Calculated properties

* AlNbO4 (aluminum niobium oxide) in I41md: r2SCAN net magnetization 0.0 μ_B/atom
* Mg2CdTeSe2 in Cmc21: r²SCAN+rVV10 enthalpy of formation -1.1 eV atom⁻¹
* La2Ni2Se (lanthanum nickel selenide) in R-3m, (01-15) face: r2SCAN work function Φ 2.9 eV
* (001) intermetallic Ta3Co2PtAu surface in Cmmm: r2SCAN surface formation energy 2.1 J m-2
* (111) intermetallic YHfAu5 surface in P4/nmm: r2SCAN surface formation energy 1.1 J m-2
* KCu3S2 (potassium copper sulfide) in C2/m: DD-r²SCANH with spin-orbit coupling calculated energy gap 1.7 eV [measured: band gap = 1.46 eV (powder, UV-vis absorption)]
* Na2SrBr4 (sodium strontium bromide) in Pbam: r2SCAN crystallographic density Dx 3.41 g/cm3, cohesive energy (E_coh) 3.35 eV atom⁻¹
* Ti4AlGe2AsO16 in Pmma: r²SCAN+rVV10 bulk modulus 244 GPa
* Ga2Ge2O7 in P2/m: HSE06 effective mass m* of electrons along the axis of largest mass from the HSE06 hybrid functional 0.34 m_e, min[E_CB2(k) − E_CB1(k)] for k near the CBM (HSE06) 1.12 eV, assured m*_DOS,e (HSE06) 0.29 m_e, smallest vertical energy difference, up to 5 eV, between the electron band and the next band near the conduction band edge in HSE06 1.12 eV
* 2H-NiBaO3 in P63/mmc: r²SCAN+U bulk modulus 99 GPa
* Sr4AsI5 in P2/m: G0W0@r²SCAN (with r²SCAN's spin-orbit coupling added) calculated minimum direct band gap (G0W0+SOC) 3.24 eV, calculated energy of the minimum direct gap above Eg in G₀W₀ with SO coupling 0.11 eV
* (010) In3Cd8MgAg4Se15I surface in Pm: r2SCAN surface formation energy 0.4 J m-2
* Sr5PtSe4 in R-3m: r²SCANh net magnetization 0.0 μ_B/atom
* Sr4Ru2O9 in P321: r2SCAN crystallographic density Dx 5.30 g/cm3, energy above the convex hull of competing phases -50 meV atom⁻¹, cohesive energy (E_coh) 5.34 eV atom⁻¹
* CoPdPt2 in R3m: r2SCAN mean atomic volume 14 Å³ per atom
* NiPt2P6 (nickel platinum phosphide) in Pbca: the study of doping limits (r²SCAN, against HSE06's band edges) p-type dopability limit above the valence band edge -0.73 eV
* NiIrGe2 (nickel iridium germanide) in Pmc21: r2SCAN modulus of rigidity (G) 79 GPa, elastic modulus 205 GPa
* ZnSnP2 in R-3m: r²SCAN+rVV10 mean atomic volume 22 Å³ per atom
* TcNb7ScCuO21 in P1: r2SCAN mean atomic volume 11 Å³ per atom
* Co2NbGe (cobalt niobium germanide) in Fm-3m: r2SCAN crystallographic density Dx 8.99 g/cm3, energy above the convex hull of competing phases 186 meV atom⁻¹, cohesive energy (E_coh) 5.12 eV atom⁻¹, total DOS at the Fermi energy 0.30 per eV per atom
* Sn7Ge24TcTe32 in R3m: r²SCAN+rVV10 (remark: the magnetic order is undecided) net magnetization 0.0 μ_B/atom
* CsNiAl2Si (cesium nickel aluminum silicide) in P4/nmm: r²SCAN+rVV10 modulus of rigidity (G) 25 GPa, elastic modulus 58 GPa
* scheelite-type ReNaO4: r²SCAN+rVV10 net magnetization 0.0 μ_B/atom
* MgTi4S8 (magnesium titanium sulfide) in F-43m, (100) face: r2SCAN surface formation energy 0.3 J m-2
* intermetallic Ta19Nb4Pb2 in I4/m: r2SCAN enthalpy of formation 0.0 eV atom⁻¹
* monoclinic HfO2 in P21/c: HSE06 enthalpy of formation -3.6 eV atom⁻¹ [measured: formation enthalpy = -1144.7 kJ/mol (monoclinic, 298 K)]
* InS (indium sulfide) in C2/m: rev-vdW-DF2 crystallographic density Dx 4.64 g/cm3, energy above the convex hull of competing phases 52 meV atom⁻¹ [measured: InS (orthorhombic, Pnnm): density = 5.2 g/cm³ (298 K)]
* In2Se2S in I41md: r²SCAN+rVV10 enthalpy of formation -0.6 eV atom⁻¹
* intermetallic TiNbIr3 in I4mm: r2SCAN crystallographic density Dx 15.68 g/cm3, energy above the convex hull of competing phases 204 meV atom⁻¹, cohesive energy (E_coh) 7.06 eV atom⁻¹, total DOS at the Fermi energy 0.52 per eV per atom
* CaSnTe2 (calcium tin telluride) in P4/mmm: HSE06 calculated minimum direct band gap 0.51 eV, calculated band gap in the presence of spin-orbit coupling 0.26 eV
* (201) intermetallic Ta5Zn surface in Cmmm: r2SCAN surface formation energy 2.5 J m-2
* MoAlSi (molybdenum aluminum silicide) in P3212: r2SCAN crystallographic density Dx 5.90 g/cm3, energy above the convex hull of competing phases 17 meV atom⁻¹, cohesive energy (E_coh) 5.03 eV atom⁻¹, total DOS at the Fermi energy 0.54 per eV per atom